Calculated properties

crystal, space group, method, remark, result, measured
monoclinic NaPb2FeO6, Pm, r²SCAN+U, -, calculated energy band gap 0.1 eV, -
monoclinic RbAg3Se2, C2/m, r²SCAN+rVV10, -, B0 37 GPa, -
Cs3Ag3P2, R-3m, DFT-PBE, -, net magnetic moment μ 0.0 μB per atom, -
Cs6Fe2O5, C2/m, DFT-r2SCAN, -, formation energy per atom -1.4 eV atom⁻¹, -
triclinic Na3Li4Cu2Cl11, P-1, DFT-r2SCAN, -, volume per atom 22 Å³ per atom, -
rhombohedral Hg2RhTaO6, R-3, DFT-HSE06, -, calculated energy band gap 1.8 eV, -
R-niobium pentoxide, C2/m, r²SCAN+rVV10, -, net magnetic moment μ 0.0 μB per atom, -
monoclinic CoNi14In7, C2/m, DFT-PBEsol, -, calculated energy band gap 0.0 eV, -
tetragonal ScHfIr6, P4/mmm, DFT-r2SCAN, -, B0 281 GPa, -
tetragonal Rb2NaMnBr6, I4/m, r²SCAN+U, -, formation energy per atom -1.5 eV atom⁻¹, -
tetragonal BaGe2As2, P42mc, DFT-HSE06, -, calculated energy band gap 0.7 eV, -
CaFe2S4, C2/c, DFT-r2SCAN, -, formation energy per atom -1.1 eV atom⁻¹, -
orthorhombic silver bismuth tetraiodide (AgBiI4), Imma, r²SCAN+rVV10, -, calculated energy band gap 1.3 eV, "AgBiI4 (rudorffite, hexagonal setting, R-3m): band gap 1.72 eV (powder, UV-vis diffuse reflectance)"
U2IrGe2, C2/m, DFT-r2SCAN, -, volume per atom 21 Å³ per atom, -
tetragonal YCo4Ge2, P42/mnm, DFT-r2SCAN, -, net magnetic moment μ 0.9 μB per atom, -
tetragonal Rb4Cr3Cl10, I4/mmm, r²SCAN+U+rVV10, the magnetic order is undecided, maximum atomic magnetic moment μ_max 3.64 μB; μ0M 0.32 T; magnitude of the spin polarisation P at the Fermi energy 100 %; E(lowest non-FM order) − E(FM) 0.0 meV per magnetic atom, -
monoclinic Hf3Ni2Os3B2, P2/m, DFT-r2SCAN, -, volume per atom 13 Å³ per atom, -
monoclinic TlLuMgS3, P21/m, DFT-HSE06, -, calculated smallest valence-to-conduction band separation at the same k-point 2.10 eV, -
LiMn2AsO6, R3, r²SCAN+U, -, calculated density 4.81 g/cc; E_compound − E_competing phases 24 meV atom⁻¹, -
Hf8MnPd3, P4/mmm, DFT-r2SCAN, -, volume per atom 19 Å³ per atom, -
CaF2, P63/mmc, DFT-HSE06, -, calculated smallest valence-to-conduction band separation at the same k-point 8.19 eV; calculated density 3.46 g/cc; E_compound − E_competing phases 214 meV atom⁻¹, "CaF2 (Fm-3m): smallest direct gap 12.1 eV (far-UV reflectance); CaF2 (fluorite, Fm-3m): density 3.2 g/cm³"
monoclinic NaV4O8, P21/c, r²SCAN+U, -, volume per atom 11 Å³ per atom, -
K3MnO3I, P63/m, r²SCAN+rVV10, -, calculated energy band gap 3.1 eV, -
KAgF4, C2/m, DFT-r2SCAN, -, B0 21 GPa; shear modulus μ 11 GPa; E 27 GPa, -